Q: What does r2SCAN+rVV10 give for a neutral missing In atom (VIn) in TlSe-type thallium indium ditelluride (at the In-rich extreme)?
A: The formation enthalpy is 2.77 eV.

Task: estimate the r2SCAN meta-GGA result for In2Hf4N3 in P-3m1, #164.
Answer: V/N 15.3 Å³ per atom

Task: estimate the r2SCAN meta-GGA result for Ti2Ni3Rh3 in Pmmm, #47.
Answer: ρ_calc 9.41 g/cc, energy above the convex hull of competing phases 5 meV atom⁻¹, atomisation energy per atom 5.54 eV/atom and D(E_F) 0.46 per eV per atom

Task: estimate the DD-r2SCANH with spin-orbit coupling result for Sn5Se7 in P21/m, #11.
Answer: E_g^dir − E_g (DD-r2SCANH) 0.07 eV

Task: estimate the HSE06 hybrid DFT result for potassium ditelluride (K2Te2) in P63/mmc, #194.
Answer: calculated energy gap 1.45 eV

Task: estimate the r2SCAN+U ΔSCF, scaled to measurement result for beta-Ca2SiO4 in P21/c (site: Ca1).
Answer: estimated energy of the first 4f–5d absorption band of Eu²⁺ 3.00 eV

In the lab, GeO2 (P42/mnm) shows a volume of 9.20 Å³/atom (diffraction).
Q: What does r2SCAN+U give for argutite (germanium dioxide)?
A: The V/N is 9.3 Å³ per atom.

Q: What does r2SCAN meta-GGA give for a (110)-oriented surface of MgGa2GeN4 in I-42m, #121 (remark: from the mean of two faces 0.9 eV apart)?
A: The semilocal ionization energy is 6.02 eV and the electron affinity (semilocal DFT) is 3.43 eV.

Task: estimate the r2SCAN+rVV10 result for Ca2Ni3O8 in C2/m.
Answer: compression modulus 151 GPa

Task: estimate the r2SCAN meta-GGA result for NiRuCuSi in F-43m.
Answer: compression modulus 240 GPa

Q: What does HSE06 hybrid DFT give for SrSn3Te4 in R-3m, #166?
A: The calculated E_g^dir is 0.77 eV and the calculated E_g^SOC is 0.58 eV.

Task: estimate the r2SCAN meta-GGA result for a (0001)-oriented surface of ditungsten nitride (W2N) in P63/mmc, #194.
Answer: surface energy σ 2.47 J m-2